PW91 gives Be12Pt (I4/mmm, No. 139) a density of states within about 0.4 eV of the Fermi level of 0.140 states/eV per atom. RPBE predicts that a sheet of In2SeS (remark: without LO-TO splitting) has a top optical phonon of 251 cm⁻¹. PBE gives GeSiN2O (P21) (+1% biaxial strain in the (100) plane) an energy relative to the unstrained cell of 1.731 meV/atom and a mean in-plane stress, positive in tension of 2.268 GPa. When NV (Fm-3m) is measured, the volume is 8.77 Å³/atom (diffraction). PBEsol predicts that cubic NV has a volume of 8.5 Å³ per atom. LDA gives GeIn2STe3 (R3m, No. 160) a volume of 26.4 Å³ per atom. SevenNet-l3i5 (machine-learned potential) gives cubic Laves phase Au2Na an energy of formation of -0.37 eV per atom. PET-OMAD-S (machine-learned potential) predicts that CNZr2 (P4/mmm, No. 123) has an energy relative to the R-3m order of 4.211 meV/atom. In experiments on Bi (phase not stated), the band gap is 0.8 eV (monolayer, planar honeycomb bonded to SiC(0001), topologically nontrivial gap). PBEsol predicts that simple cubic Bi (started as Pm-3m) has a calculated band gap of 0.00 eV. In the lab, unstrained LaAlO3 (Pm-3m) shows a volume of 11.08 Å³/atom (diffraction). PET-MAD-S 1.6 (machine-learned potential) gives LaAlO3 (I4/mcm) (-1.5% uniaxial strain along [001]) a volume of 10.7 Å³ per atom. GFN1-xTB (tight binding) predicts that AlB5N6 (P-62m, No. 189) (at 1 GPa) has a volume of 9.6 Å³ per atom. PBEsol gives Hg3SeTe2 (P3m1, No. 156) (-2.4% uniaxial strain along [0001]) a lattice constant a of 4.554 Å, a lattice constant c of 10.79 Å, a density of 8.017 g/cm³, a mean distance to the nearest neighbour of 2.730 Å, a shortest distance from Te to its first shell of neighbours of 2.786 Å and a longest distance from Te to its first shell of neighbours of 2.805 Å. PBE predicts that BiLiO2 (R-3m, No. 166) (remark: doubtful: the cell is unstable against strain in DFT) has an elastic constant C11 of 140.9 GPa, an elastic constant C12 of 69.53 GPa, an elastic constant C13 of 34.27 GPa, an elastic constant C33 of 95.70 GPa and an elastic constant C44 of 15.84 GPa. r2SCAN gives CoTe (P63/mmc) a volume of 17.2 Å³ per atom. PBEsol predicts that HfN3Zr2 (I4/mmm, No. 139) (+1.6% uniaxial strain along [001]) has a mean transverse strain of -0.248 %. PBEsol predicts that Bi2Mg2Sr (P-3m1, No. 164) has an elastic constant C33 of 60.67 GPa, an elastic constant C44 of 25.93 GPa, a Poisson's ratio (Hill average) of 0.234, a longitudinal speed of sound in a polycrystal of 3.398 km/s, a transverse speed of sound in a polycrystal of 2.003 km/s and an elastic Debye temperature of 209.6 K. r²SCAN+D3(BJ) predicts that O4Sn3Zn (I4mm, No. 107) (-1% uniaxial strain along [001]) has a hole mass (harmonic mean over directions) of 1.018 m_e, an energy relative to the unstrained cell of 0.198 meV/atom and a uniaxial stress, positive in tension of -0.389 GPa.